Simulation summary

At the PBEsol level, CuZn4O5 (Imm2) shows a net magnetization of 0.09 μ_B/atom.

According to PBE, As7In8P (R3, #146) (-0.75% uniaxial strain along [1-100]) has an E_strain of 0.287 meV/atom and a σ (uniaxial, tension positive) of -0.475 GPa.

At the PBE level, KCrP2S7 (C2) shows a maximum site-projected spin moment of 2.611 Bohr magnetons.

According to PBE, AlGaInO6Sc (Cm, #8) (+0.8% uniaxial strain along [010]) has a CBM effective mass of 0.34 m_0.

According to r²SCAN, Ge2N2O (Cmc21, #36) has a calculated energy band gap of 3.33 eV.

At the GFN1-xTB (tight binding) level, Mo3NbS8 (Imm2, #44) (+1% biaxial strain in the (001) plane, other dimensions held) shows an electronic density of states near the Fermi level (within about 0.4 eV) of 0.330 states/eV per atom.

According to r²SCAN, O3TiV (R3c, #161) (+2% biaxial strain in the (10-10) plane, other dimensions held) (remark: doubtful) has an E_strain of 11.18 meV/atom.

According to PBE, BiSbTi6 (P-6m2, #187) has a volume of 18.2 Å³/atom.

According to PBEsol, O2Si (Ama2, #40) (+2% biaxial strain in the (100) plane) has a frequency of the lowest Γ-point optical mode (negative values denote imaginary frequencies) of 37.83 cm⁻¹, a ⟨ε∞⟩ of 2.163 and a directionally averaged long-wavelength refractive index of 1.471. When unstrained O2Si (amorphous) is measured, the refractive index is 1.458 (fibre core). When unstrained O2Si (phase not stated) is measured, the electronic permittivity is 2.37.

According to LDA, TaNbAsP (Imm2) (-2.4% biaxial strain in the (010) plane) has an electronic density of states near the Fermi level (within about 0.2 eV) of 0.158 states/eV per atom and a ⟨vF⟩ of 3.806 10⁵ m/s.

According to r²SCAN, V2CN (P-3m1) (spins ferromagnetic) has a calculated energy band gap of 0.00 eV.

According to r²SCAN, LaCrGe3 (P63/mmc) (-3% uniaxial strain along [11-20]) has a net magnetization of 0.37 μ_B/atom. Experiment gives unstrained LaCrGe3 (hexagonal, P63/mmc) a saturation moment per atom of 0.25 μB.

At the LDA level, CNa4O6Zr (C2, #5) (+3% biaxial strain in the (010) plane, other dimensions held) (remark: doubtful) shows an orientationally averaged effective hole mass (harmonic average) of 4.619 m_0.

At the PBEsol level, Mo2W3 (Fmmm, #69) (-3% biaxial strain in the (001) plane) shows a lattice constant a of 3.051 Å, a cell length b of 4.318 Å, a c lattice constant of 22.84 Å, a D_calc of 16.41 g/cm3, a mean NN distance of 2.644 Å and a minimum first-shell distance around Mo of 2.644 Å.

At the HSE06+SOC level, NTa (P63mc, #186) shows a calculated energy band gap of 0.00 eV. In the lab, NTa (ε, hexagonal B35) shows a band gap of 0 eV (a metal, no gap).

According to r²SCAN, Ba2O6SrW (R-3, #148) has a lattice constant a of 6.137 Å, a c lattice constant of 14.64 Å, a D_calc of 6.697 g/cm3, a mean NN distance of 2.139 Å, a minimum first-shell distance around Ba of 2.699 Å and a maximum first-shell bond length around barium of 3.133 Å.